Computed values

Compound; Space group; Case; Theory; Remark; Result; experiment
Sr-Au-Cu compound Sr2AuCu; R3m, no. 160; -; PBEsol; doubtful; "average band velocity magnitude at EF 4.411 10⁵ m/s; unscreened plasma frequency along c 3.795 eV; ρ × λ parallel to the c axis 20.12 10⁻¹⁶ Ω m²"; -
indium aluminum antimonide (In3AlSb4); Amm2, no. 38; -; revPBE0; -; calculated bandgap energy 1.4 eV; -
scandium gallium aluminum nitride (Sc3GaAl2N6); P3m1, no. 156; -; r2SCAN+SOC; doubtful; hole effective mass mh* harmonically averaged over directions 0.868 m_0; -
Ti10CdIn; C2/m; -1% uniaxial strain along [100]; PET-OMAD-S (machine-learned potential); doubtful: it relaxed to a cell whose proportions differ from the given one's by over 8%; atomic volume 17 Å³ per atom; -
NiAs-type MgSe; P63/mmc; +0.75% biaxial strain in the (0001) plane; MS0; -; atomic volume 21 Å³ per atom; -
yttrium gold sulfide (YAuS2); P2/m, no. 10; -; HSE06; -; calculated minimum vertical band gap 1.859 eV; -
Fr2MnI2Cl4; I4/mmm, no. 139; under biaxial strain of -1% in the (001) plane; optB88-vdW+U; -; maximum atom-resolved spin moment 3.792 Bohr magnetons; -
cesium scandium telluride (CsScTe2); R-3m, no. 166; -; r2SCAN; -; "lowest optical-branch frequency at the BZ center (negative for an imaginary mode) 53.68 cm-1; average lattice thermal conductivity at 300 K 2.039 W/(m·K); lattice thermal conductivity κ⊥ (normal to c) at 300 K 2.238 W/(m·K); κph ∥ c at 300 K 1.640 W/(m·K); isotropic average of the lattice thermal conductivity tensor at 300 K in the absence of isotopic disorder 2.054 W/(m·K)"; -
Ga2BP3; P3m1, no. 156; uniaxially strained by -2.4% along [0001]; TASK; -; calculated bandgap energy 1.3 eV; -
MgCu2SbS4; I-42m; -; LDA; -; calculated bandgap energy 0.0 eV; -
RbScCdF6; P312; -; LDA; -; calculated bandgap energy 5.0 eV; -
Hf-Pt-Au compound HfPt2Au; I4/mmm, no. 139; under biaxial strain of -1% in the (001) plane; PET-MAD-S 1.6 (machine-learned potential); -; lowest optical-branch frequency at the BZ center (negative for an imaginary mode) 105.2 cm-1; -
Au-Cu-Zn compound AuCu2Zn; P4/mmm, no. 123; -; PET-OMat-S (machine-learned potential); -; "shear modulus (VRH average) 36.75 GPa; Young's modulus (Voigt–Reuss–Hill average) 100.6 GPa; elastic stiffness constant C11 158.4 GPa; elastic stiffness constant C12 110.2 GPa; elastic stiffness constant C13 114.3 GPa; elastic stiffness constant C33 149.5 GPa"; -
orthorhombic copper germanate; -; uniaxially strained by -1.5% along [010]; r2SCAN+D3(BJ); not the ground state; "length of lattice vector a 8.297 Å; cell parameter along the b axis 2.893 Å; unit-cell parameter c 4.866 Å; mass per unit volume 5.237 g/cm³; mean nearest-neighbor separation 1.784 Å; shortest O nearest-neighbour distance 1.743 Å"; "CuGeO3 (Pmma): a = 8.47, b = 2.941, c = 4.81 Å (diffraction, on the paper's own axes); unstrained CuGeO3 (Pmma): density = 5.11 g/cm³"
Ca6S5Se; C2/m, no. 12; uniaxially strained by -3% along [100]; vdW-DF3-opt2; -; "strain energy 6.077 meV/atom; tension-positive uniaxial stress -2.765 GPa"; -
Cr-Fe-Co-Sn compound CrFeCoSn; F-43m, no. 216; -; r2SCAN; "doubtful: the cells may be in different spin or electronic states, so their differences needn't come from the stated change; without LO-TO splitting"; highest phonon wavenumber at q = 0 (without LO–TO splitting) 243 cm-1; -
CdPb3SSeTe2; Cm; -; LDA; -; lowest optical-branch frequency at the BZ center (negative for an imaginary mode) 31.64 cm-1; -
Mg-Cu-Zn compound MgCuZn2; Cmmm, no. 65; in the unit cell of MgAgZn2; r2SCAN+D4; -; "density of states N(E) averaged over approximately EF ± 0.2 eV 0.286 states/eV per atom; average band velocity magnitude at EF 10.75 10⁵ m/s"; -
strontium metatantalate; P4/mmm, no. 123; -; LDA; -; lowest optical-branch frequency at the BZ center (negative for an imaginary mode) 69.03 cm-1; -
Ti-Ta-W compound TiTa2W3; P2/m, no. 10; -; EAM (force field); without LO-TO splitting; highest phonon wavenumber at q = 0 (without LO–TO splitting) 275 cm-1; -
BaCa2Al; P4/mmm; on the lattice of BaCa2Mg; vdW-DF-cx; -; calculated bandgap energy 0.0 eV; -
Mg2AsCl; P4/mmm, no. 123; -; vdW-DF2; -; ΔHf -1.1 eV per atom; -
KAlF2Cl2; P4/mmm, no. 123; -; PET-OMat-S (machine-learned potential); -; bulk modulus B 51 GPa; -
ScBi2SbS6; P1, no. 1; uniaxially strained by +2.4% along [001]; SCAN; -; calculated bandgap energy 1.9 eV; -
Sn2SeS; Pm, no. 6; -; r2SCAN+rVV10; -; atomic volume 26 Å³ per atom; -
cadmium sulfide; P42/mnm, no. 136; uniaxially strained by -1.2% along [110]; r2SCAN; -; "lowest optical-branch frequency at the BZ center (negative for an imaginary mode) 15.01 cm-1; average ε∞ 5.172; orientationally averaged refractive index in the long-wavelength limit 2.274"; "unstrained CdS (P63mc): refractive index = 2.44 (single crystal, at 633 nm, light polarisation listed as parallel, [100] acoustic wave); unstrained CdS (wurtzite, P63mc): electronic permittivity = 5.4"
CdZn4S3Te2; R3m, no. 160; at 1 GPa; r2SCAN; -; calculated minimum vertical band gap 0.847 eV; -
KNa4CuO2Se; P4/mmm; -; r2SCAN; -; calculated bandgap energy 1.9 eV; -
Ti-Ni-Al compound TiNi2Al3; P-3m1, no. 164; in the unit cell of CoNi2Al3; HSE06; -; calculated bandgap energy 0.0 eV; -
HfSnGe2O8; Cmmm, no. 65; -; PBEsol; -; orientationally averaged refractive index in the long-wavelength limit 2.148; -
magnesium cadmium zinc oxide (Mg4CdZnO6); P-3m1, no. 164; uniaxially strained by -1.6% along [0001]; PBEsol; -; atomic volume 10 Å³ per atom; -
indium aluminum nitride (InAlN2); R3m, no. 160; under biaxial strain of -1.6% in the (10-10) plane; r2SCAN; -; atomic volume 13 Å³ per atom; -